Simulation summary

In the lab, AlN (P63mc) shows a band gap of 6.2 eV (wurtzite, 298 K). Within LDA, wurtzite aluminum nitride is found to have a calculated lowest direct bandgap of 4.491 eV.
As measured, ZnF2 (P42/mnm) has a band gap of 7.0 eV. rutile ZnF2 in P42/mnm was studied in PBE+U, where its calculated lowest direct bandgap equals 4.626 eV.
In experiments on CaTiO3 (orthorhombic perovskite, Pnma), the smallest direct gap is 3.5 eV (Gamma-Gamma, approximate). Within GGA-PBEsol, cubic calcium titanate is found to have a calculated lowest direct bandgap of 2.334 eV.
Pb7S4Se3 in R3m was studied in SCAN, where its calculated lowest direct bandgap equals 0.486 eV.
NaHSO4 in P21/c (+2.4% shear strain between [100] and [010]) was studied in HSE06@PBE, where its calculated lowest direct bandgap equals 7.794 eV.
ordered Sc0.25Ga0.25Al0.5N in P3m1 (biaxially strained by -0.75% in the (0001) plane) was studied in GLLB-SC, where its calculated lowest direct bandgap equals 5.062 eV.
Within HSE, Ba2CaTeO6 in I4/m is found to have a calculated lowest direct bandgap of 4.805 eV.
As measured, SiC (3C, F-43m) has a smallest direct gap of 6.0 eV (298 K). Within HSE06@PBE, 2H-silicon carbide in P6_3mc is found to have a calculated lowest direct bandgap of 5.075 eV.
In the lab, Si3N4 (cubic spinel, Fd-3m) shows a band gap of 4.8 eV (powder, soft X-ray absorption and emission spectroscopy). Within HSE06@PBE, β-silicon nitride (initialized in the P63/m phase) is found to have a calculated lowest direct bandgap of 6.032 eV.
ordered Hf0.5Zr0.5O2 in P-4m2 (biaxially strained by -0.8% in the (110) plane) was studied in GW (G₀W₀@PBE), where its calculated lowest direct bandgap equals 5.963 eV.
In experiments on BiOBr (P4/nmm), the smallest direct gap is 3.0 eV (293 K, optical absorption). BiOBr (bismuth oxybromide) in Pnma was studied in HSE06@PBE, where its calculated lowest direct bandgap equals 3.811 eV.
In the lab, unstrained WS2 (P63/mmc) shows a smallest direct gap of 1.98 eV (300 K, A exciton transition energy, exciton binding not added). WS2 (tungsten disulfide) in P6_3/mmc (keeping the WSe2 lattice) was studied in LDA, where its calculated lowest direct bandgap equals 1.439 eV.
CdBe4S3Se2 in R3m was studied in r2SCAN+rVV10, where its calculated lowest direct bandgap equals 2.544 eV.
LaYAl2O6 in I-42m (+3% biaxial strain in the (100) plane, other dimensions held) was studied in GGA-PBE, where its calculated lowest direct bandgap equals 3.489 eV.
In5AlAs6 in Cm (-3% uniaxial strain along [100]) was studied in r²SCAN, where its calculated lowest direct bandgap equals 0.382 eV.
ordered Sc0.5In0.5N in P4/mmm (at 3 GPa) was studied in GGA-PBE, where its calculated lowest direct bandgap equals 0.788 eV.